Calculated properties

Q: What does r2SCAN give for rhombohedral tantalum titanium germanide Ta2Ti3Ge (space group R-3m)?
A: The formation energy from the elements is -0.12 eV atom⁻¹.

Q: What does PBEsol give for monoclinic rubidium calcium cadmium oxide Rb2CaCd2O4 (space group C2/m)?
A: The elastic-constant Debye temperature T_D is 288.7 K.

Q: What does SG4 give for InAlPSb (space group P-4m2)?
A: The arithmetic mean of the Voigt and Reuss shear moduli is 27.54 GPa, the isotropic Young's modulus in the Voigt–Reuss–Hill (VRH) scheme is 71.75 GPa, the elastic stiffness constant C11 is 102.2 GPa, the elastic stiffness constant C12 is 34.05 GPa, the elastic stiffness constant C13 is 47.44 GPa and the elastic stiffness constant C33 is 83.89 GPa.

Task: estimate the MACE-MPA-0 (machine-learned potential) result for tetragonal ordered Ta2Si0.25Ge0.75 (space group P422).
Answer: arithmetic mean of the Voigt and Reuss shear moduli 89.01 GPa, isotropic Young's modulus in the Voigt–Reuss–Hill (VRH) scheme 238.0 GPa, elastic stiffness constant C11 367.8 GPa, elastic stiffness constant C12 200.7 GPa, elastic stiffness constant C13 188.7 GPa and elastic stiffness constant C33 307.9 GPa

Q: What does optB86b-vdW give for monoclinic Hf2ZrSSe5 (space group Cm) (remark: doubtful: it includes the strain energy of another functional's geometry)?
A: The formation energy from the elements is -1.42 eV atom⁻¹.

Q: What does r2SCAN give for RuPd3Al4 (space group Im-3m)?
A: The isotropic aggregate V_P is 5.819 km s⁻¹, the isotropic aggregate V_S is 2.766 km s⁻¹ and the elastic-constant Debye temperature T_D is 385.4 K.

Task: estimate the HSE06 result for cubic intermetallic ScCdNi4 (space group F-43m) (ε = +2% along [001], all other strain components zero).
Answer: mean density of states in a window of roughly ±0.2 eV centred on E_F 0.455 states/eV per atom, energy relative to the unstrained structure 3.388 meV per atom and uniaxial stress (tension positive) 4.007 GPa

Task: estimate the LDA result for Mg6Se4TeS (space group Cm).
Answer: electron band mass 0.18 m_e

Task: estimate the MACE-MPA-0 (machine-learned potential) result for monoclinic strontium indium gallium silicide Sr6InGa2Si3 (space group C2).
Answer: bulk modulus K 35 GPa

Q: What does GFN1-xTB (tight binding) give for Si5C (space group I-4m2) (at 2.5 GPa)?
A: The cell volume per atom is 17.5 Å^3/atom.

Q: What does PET-OMAD-S (machine-learned potential) give for tetragonal lanthanum palladium zinc silicide LaPdZnSi2 (space group I-4m2)?
A: The lowest zone-center optical phonon frequency (negative if imaginary) is 74.89 cm^-1.

Q: What does HSE06 give for monoclinic Ag2Al2STeSe2 (space group C2) ((001) plane strained biaxially by +1%)?
A: The calculated direct band gap is 2.278 eV.

Q: What does r2SCAN give for cubic BaNbO3?
A: The cell volume per atom is 13.8 Å^3/atom.
As measured, it has a volume of 13.18 Å³/atom (diffraction).

Task: estimate the LDA result for rhombohedral indium hafnium nitride In2HfN2 (space group R-3m) (remark: doubtful: it includes the strain energy of another functional's geometry).
Answer: formation energy from the elements -0.82 eV atom⁻¹

Q: What does evGW@r²SCAN give for monoclinic magnesium cadmium zinc selenide MgCd2ZnSe4 (space group Pm) (at a pressure of 2 GPa)?
A: The calculated direct band gap is 2.660 eV.

Task: estimate the PET-OMat-S (machine-learned potential) result for rhombohedral magnesium metastannate (space group R32).
Answer: lowest zone-center optical phonon frequency (negative if imaginary) 187.3 cm^-1, Tr(κ_L)/3 at 300 K 9.796 W/mK, phonon thermal conductivity perpendicular to the c-axis at 300 K 9.506 W/mK, lattice thermal conductivity parallel to c (300 K) 10.38 W/mK and Tr(κ_L)/3 at 300 K with zero isotopic mass variance 10.00 W/mK
Experimentally, MgSnO3 (phase not stated) has a thermal conductivity of 0.0808 W/(cm K) (321.7 K, bulk density 5.18 g/cm3, water absorption 0.26%).